First-principles data

| crystal | symmetry | system | measured | method | computed band gap [eV] |
|---|---|---|---|---|---|
| CaTe | P6<sub>3</sub>/mmc, hexagonal | under a pressure of 1.5 GPa, initially wurtzite-type | CaTe (Fm-3m) at ambient pressure: optical gap = 4.1 eV | HSE06 hybrid DFT | 2.73 |
| In3Sn | Pm-3m | - | In3Sn (I4/mmm): band gap = 0 eV (a metal, no gap) | WC | 0.00 |